Calculated properties

compound	symmetry	case	method	remark	calculated Eg^dir [eV]	expt.
Ge3Hf3N8	P-6	-	HSE06@PBE	-	2.911	-
beta-Ge3N4	P63/m	-4.5% biaxial strain in the (0001) plane	HSEsol	-	4.019	-
O5SbTa	Amm2	-2.4% uniaxial strain along [010]	GGA-PBEsol	-	1.986	-
zinc-blende CGe	F-43m	-	GW (G0W0@PBE)	-	3.885	-
Al2O6SrZr	Imm2	+0.8% biaxial strain in the (001) plane	HSE06@PBE	-	5.484	-
PbSSnTe	Pmn21	-	SCAN	-	0.722	-
IIn2P	R3m	-	HSE06@PBE	-	1.527	-
cubic GeTe	-	-	GW (G0W0@PBE)	-	0.314	-
CsGaTe2	C2/c	-	HSE06@PBE	-	2.181	-
AgCl6Li5	C2/m	-	DFT-LDA	-	3.554	-
Cl5Cs3Zn	I4/mcm	+3% uniaxial strain along [110]	HSE06@PBE	-	5.828	-
naquite (FeSi)	-	+0.8% uniaxial strain along [111]	HSE03	doubtful: the step to a band edge, which was taken from another method's bands, may not hold here	1.284	unstrained FeSi (cubic FeSi (B20), P213): smallest direct gap 0.07 eV (single crystal, 7 K, spectroscopic ellipsometry)
Li2TaAsO6	R3	on the lattice of Li2TaNbO6	r²SCAN	-	3.093	-
ordered Sn0.5Si0.5O2	P2	-4.5% uniaxial strain along [010]	PBE0@PBE	-	4.659	-
As2O7Zn2	C2/m	+2% uniaxial strain along [010], other dimensions held	PBE+D3	-	2.423	-
Mg3SeTe2	Imm2	-	GGA-PBEsol	-	2.094	-
hexagonal BN	-	+1.5% biaxial strain in the (0001) plane, other dimensions held	r²SCAN	-	4.048	BN (hexagonal (layered), P63/mmc): smallest direct gap 6.42 eV (film, 300 K, photocurrent excitation spectroscopy)
ordered Sc0.8Al0.2N	C2/m	-	GGA-PBE	-	1.316	-
WMoTe4	P-6m2	+0.5% biaxial strain in the (0001) plane	HSE06@PBE	-	1.421	-
NaI	Fm-3m	+2.4% biaxial strain in the (001) plane	GGA-PBE	-	3.467	unstrained NaI (Fm-3m): band gap 5.9 eV (300 K, Tl-activated scintillator)
Al6PAs3Sb2	Pmm2	-	HSE06@PBE	-	1.469	-
ordered Ge0.25Si0.75	P3m1	+1% biaxial strain in the (10-10) plane	r²SCAN	-	1.013	-
ordered Sn0.25Ge0.75S	Pm	-	B3LYP	doubtful	1.162	Sn0.25Ge0.75S (Pnma): smallest direct gap 1.43 eV (nanostructure, diffuse reflectance)
PbSe2Zn	P3m1	-	HSE06@PBE	-	1.882	-